Compound; Symmetry; Case; Method; Remark; Result; lab value
BeAcGeH; P3m1, trigonal; -; r²SCAN; -; "a-axis lattice constant 4.191 angstrom; cell parameter along the c axis 4.602 angstrom"; -
Y2Ir3PdGa4; C222, orthorhombic; ruthenium-on-iridium substitution (Ru_{Ir}) (4-fold site), 1 in 9; r²SCAN; -; "a-axis lattice constant 5.875 angstrom; unit-cell edge length b 5.878 angstrom; cell parameter along the c axis 10.40 angstrom; mean dopant–neighbour distance over the 4 closest atoms 2.459 angstrom; volume change per atom 0.031 %"; -
SbGaTe3; P21/m, monoclinic; -; HSE06+D3; -; "a-axis lattice constant 6.831 angstrom; unit-cell edge length b 4.229 angstrom; cell parameter along the c axis 11.79 angstrom; mass density 5.673 g/cm3; average distance from each atom to its closest neighbor 2.659 angstrom; conventional unit-cell parameter β 99.32 °"; -
Ca3Mg4Sc; P4/mmm, tetragonal; -; r²SCAN; -; "a-axis lattice constant 3.847 angstrom; cell parameter along the c axis 15.71 angstrom; mass density 1.874 g/cm3; average distance from each atom to its closest neighbor 3.325 angstrom; shortest interatomic distance 3.171 angstrom"; -
SrLa7; Immm, orthorhombic; -; r²SCAN; -; "a-axis lattice constant 3.795 angstrom; unit-cell edge length b 11.78 angstrom; cell parameter along the c axis 14.14 angstrom; mass density 5.571 g/cm3; average distance from each atom to its closest neighbor 3.602 angstrom; shortest interatomic distance 3.555 angstrom"; -
Cs2PdI2Cl4; I4/mmm, tetragonal; rubidium-on-cesium substitution (Rb_{Cs}), 1 in 8; r²SCAN; -; "a-axis lattice constant 8.200 angstrom; cell parameter along the c axis 8.904 angstrom; mean dopant–neighbour distance over the 18 closest atoms 4.066 angstrom; volume change per atom -0.696 %"; -
Ba4Ge2O; P21/m, monoclinic; lead-on-germanium substitution (Pb_{Ge}) (site 1 of 2), 1 in 8; r²SCAN; -; "a-axis lattice constant 8.003 angstrom; unit-cell edge length b 7.494 angstrom; cell parameter along the c axis 8.571 angstrom; mean separation between the doped site and its nearest neighbour (NN) 2.941 angstrom; volume change per atom 2.435 %"; -
Sb5Se8; F-43m; S substituting for Se (3-fold site), 1 in 32; r²SCAN; doubtful: the cells may differ in a second way, such as a distortion that only some of them made, so their differences needn't come from the stated change; "a-axis lattice constant 11.83 angstrom; volume change per atom 0.089 %"; -
NbCr2Se6; -; nanosheet; PBEsol; -; "a-axis lattice constant 3.397 angstrom; unit-cell edge length b 17.52 angstrom; thickness t measured between outermost atomic centres 3.298 angstrom"; -
Hg5ZnSeTe5; P1, triclinic; bromine-on-tellurium substitution (Br_{Te}) (site 2 of 5), 1 in 15; r²SCAN; -; "a-axis lattice constant 4.551 angstrom; unit-cell edge length b 9.081 angstrom; cell parameter along the c axis 10.25 angstrom; mean dopant–neighbour distance over the 4 closest atoms 3.032 angstrom; volume change per atom 0.375 %"; -
kyanite (Al2SiO5); -; manganese-on-aluminum substitution (Mn_{Al}) (site 4 of 4), 1 in 8; HSE06; -; "a-axis lattice constant 5.634 angstrom; unit-cell edge length b 7.199 angstrom; cell parameter along the c axis 7.874 angstrom; mean dopant–neighbour distance over the 6 closest atoms 1.992 angstrom; volume change per atom 1.982 %"; -
CdI2-type SnSe2; -; -; r²SCAN+D3(BJ); -; "a-axis lattice constant 3.826 angstrom; cell parameter along the c axis 6.219 angstrom"; a = 3.811 Å (CdI2 type (C6))
ordered Sn0.375Ge0.25Si0.375; P3m1, trigonal; -; r²SCAN; -; "a-axis lattice constant 4.147 angstrom; cell parameter along the c axis 13.94 angstrom"; -
Ni3In2Se2 shandite; -; aluminum-on-nickel substitution (Al_{Ni}), 1 in 12; r²SCAN; -; "a-axis lattice constant 5.455 angstrom; cell parameter along the c axis 14.31 angstrom; mean dopant–neighbour distance over the 2 closest atoms 2.410 angstrom; volume change per atom 1.941 %"; -
Ge3C4; Cm, monoclinic; -; r²SCAN; -; "a-axis lattice constant 14.62 angstrom; unit-cell edge length b 2.706 angstrom; cell parameter along the c axis 10.70 angstrom"; -
TlCuS; P4/nmm, tetragonal; -; r²SCAN+rVV10; -; "a-axis lattice constant 3.859 angstrom; cell parameter along the c axis 8.248 angstrom; mass density 8.113 g/cm3; average distance from each atom to its closest neighbor 2.616 angstrom; mean layer spacing 8.248 angstrom"; a = 3.922, c = 8.123 Å (X-ray diffraction)